With MEAM (force field), we obtain for Pd5Ni [P-3m1, No. 164] an isotropic shear modulus μ (Hill approximation) of 53.94 GPa, a Young's modulus (Voigt–Reuss–Hill average) of 148.0 GPa, an elastic constant C11 of 285.0 GPa, an elastic constant C12 of 158.9 GPa, an elastic constant C13 of 139.9 GPa and an elastic constant C33 of 290.0 GPa.
With AM05, we obtain for a (10-10) slab of ruthenium metal (about 12 Å thick, with cobalt in place of the outermost ruthenium) a magnetic moment per atom of 0.3 μB per atom.
Calculations on HgZn3S2Te2 [Cm, No. 8] with DFT (PBEsol) yield a computed highest occupied to lowest unoccupied eigenvalue gap of 0.000 eV.
Calculations on a neutral missing gallium atom (v_Ga) in GaAlO3 [R32, No. 155] (40 atoms per supercell) with HSEsol yield a computed widest DOS gap near the Fermi level EF of 3.711 eV, a computed highest occupied to lowest unoccupied eigenvalue gap of 1.264 eV, a net spin magnetisation per cell of 3 μ_B and a largest on-site spin moment of 0.591 μ_B. Measurements on GaAlO3 (alloy, R-3c) find a band gap of 6.45 eV (film, XPS energy-loss onset).
With DFT (PBEsol), we obtain for a (11-20) slab of NiCu [P-6m2, No. 187] (slab thickness = 6.2 Å) a surface energy per unit area of 2.4 J/m^2.
With vdW-DF-cx, we obtain for CoNi3H4 [Pm-3m, No. 221] a magnetic moment per atom of 0.1 μB per atom.
Calculations on a (010) slab of MnFeCo2 [Immm, No. 71] (slab thickness = 4.1 Å) with DFT (PBEsol) yield a vacuum work function of 4.6 eV.
Calculations on a (110) slab of B2 MgLa [Pm-3m, No. 221] (slab thickness = 14.0 Å) with DFT (PBE) yield a vacuum work function of 3.2 eV.
With vdW-DF-cx, we obtain for a (111) slab of cuprite copper(I) oxide (slab thickness = 7.5 Å) an electron affinity (EA) of 4.5 eV. When Cu2O (cuprite, Pn-3m) is measured, the electron affinity is 3.1 eV (300 K, approximate).
Calculations on the (110) surface of HfTi2 [C2/m] (5.7 Å film) with DFT (PBE) yield a vacuum work function of 3.3 eV.
With DFT (PBEsol), we obtain for the (010) surface of RuNiGe2 [Pmn21] (11.3 Å film) a vacuum work function of 4.4 eV.
With r²SCAN+rVV10, we obtain for an atomically thin sheet of 3R-molybdenum diselenide (2-layer stack) (remark: doubtful) an electron affinity (EA) of 4.1 eV.
Calculations on tin-site antimony (Sb_Sn) in stannite-type Cu2HgSnS4 (substituted fraction x = 1/4) with DFT (PBE) yield a computed highest occupied to lowest unoccupied eigenvalue gap of 0.000 eV.
With HSE06@PBE, we obtain for InGaSSe [P3m1, No. 156] a computed band gap Eg of 1.4 eV.
With DFT (PBE), we obtain for Pb6C4SnGe [C2, No. 5] a mean atomic volume of 24 Å³/atom.
Calculations on a neutral selenium-on-tellurium antisite (Se_Te) in Ga2TeSe [P63mc, No. 186] (32-atom supercell, referenced to the pure elements) with SevenNet-l3i5+D3(BJ) (machine-learned potential) yield an energy of formation of -0.6 eV.
Calculations on an atomically thin sheet of HfSSe [P3m1, No. 156] (2-layer stack) with optB88-vdW (remark: doubtful) yield an electron affinity (EA) of 5.3 eV.
Calculations on a neutral missing aluminum atom (v_Al) in Ga3AlN2P2 [Cm, No. 8] (32 atoms per supercell) with DFT (PBEsol) (remark: doubtful: the moment doesn't fit the electron count, so bands are partly filled on this k-mesh) yield a net spin magnetisation per cell of 0.778 μ_B and a largest on-site spin moment of 0.161 μ_B.
Calculations on a (10-10) slab of delta-AuSn (slab thickness = 11.3 Å) with DFT (r2SCAN) yield a vacuum work function of 4.4 eV.
Calculations on a (100) slab of hafnium titanate [Pmn21, No. 31] (slab thickness = 7.8 Å) with PBEsol+U (remark: doubtful: it includes the strain energy of another functional's geometry) yield a surface energy per unit area of 0.6 J/m^2.
With PBE0@PBE, we obtain for Na4B2O5 [C2/c, No. 15] a computed band gap Eg of 6.2 eV.
With optB86b-vdW, we obtain for the (11-20) surface of AlBN2 [P3m1] (8.6 Å film) (remark: doubtful: it includes the strain energy of another functional's geometry) a surface energy per unit area of 1.2 J/m^2.
With r²SCAN+rVV10, we obtain for an atomically thin sheet of 1T-tin(IV) selenide (1-layer slab) an IP of 6.3 eV.
Calculations on a neutral antimony-on-boron antisite (Sb_B) in In2BSbAs2 [Cm, No. 8] (30 atoms per supercell) with DFT (PBEsol) yield a maximum displacement of a host atom from its unrelaxed position of 0.749 Å.